With WC, we obtain for AlInO3 (100) (C2/m) (12.6 Å thin film) an EA of 4.28 eV.
With DFT-r2SCAN, we obtain for ordered Cd0.5Hg0.5S0.5Se0.5 (11-20) (P3m1) (6.4 Å thin film) an EA of 4.18 eV.
Calculations on Li2Zn (R3m) with DFT-PBE yield a density of states within about 0.2 eV of the Fermi energy of 0.388 states/eV per atom and an average electron speed at the Fermi level of 8.660 10⁵ m/s.
With DFT-PBE, we obtain for arsenopyrite iron arsenide sulfide (010) (11.2 Å thin film) (remark: doubtful) an EA of 4.67 eV.
Calculations on Sb substituting for Ge (site 1 of 2) in CuGaGe2O6 (R3) (1 in 8) with DFT (LDA) yield a density of states within about 0.4 eV of the Fermi energy of 0.133 states/eV per atom.
With DFT-r2SCAN, we obtain for Cu substituting for Cd in zinc-blende CdSe (F-43m) (1 in 16) a highest spin moment of any atom of 0.279 Bohr magnetons.
Calculations on rock-salt yttrium(III) nitride (Fm-3m) with PW91 yield a theoretical band-gap energy of 0.21 eV. Measurements on it find a band gap of 1.5 eV.
With PET-OMAD-S+D3(BJ) (machine-learned potential), we obtain for ordered In0.25Ga0.75Se (P21/m) a volume of 24.0 Å³ per atom.
With PBE0@PBE, we obtain for an indium-for-gallium substitution (In(Ga)) in AlGaO3 (R3c) (1/8 substitution) a theoretical largest E_g near the Fermi energy of 6.115 eV and a theoretical occupied-unoccupied gap of 6.115 eV. Experimentally, AlGaO3 (alloy, R-3c) has a band gap of 6.45 eV (film, XPS energy-loss onset).
Calculations on WNbVTaO8 (Imm2) with DFT-r2SCAN yield a volume of 11.0 Å³ per atom.
With DFT-PBE, we obtain for a neutral bismuth-on-antimony antisite (Bi(Sb)) in a sheet of BiSbSeTe2 (20-atom host supercell, chemical potentials taken from the elemental phases) a formation energy E_f of -0.28 eV.
With PBE0@PBE, we obtain for a sheet of GaSe (P-6m2) (3 layers) an EA of 3.43 eV. Experiment gives GaSe (phase not stated) an electron affinity of 3.35 eV.
Calculations on a 2D slab of ordered Mo0.25W0.75Se1.5Te0.5 with DFT-PBE yield an electron band mass of 0.43 m₀.
Calculations on a barium-for-calcium substitution (Ba(Ca)) in MnCaF4 (I4/mcm) (1/4 substitution) with revPBE (remark: doubtful: it includes the strain energy of another functional's geometry) yield an energy of substitution of 0.27 eV.
Calculations on ordered Sc0.5In0.25Al0.25N (R-3m) with DFT-PBEsol yield a lattice parameter along the a axis of 3.145 Å and a unit-cell parameter c of 30.36 Å.
With DFT-PBEsol, we obtain for TlLiGe (P63mc) a density of states within about 0.4 eV of the Fermi energy of 0.195 states/eV per atom.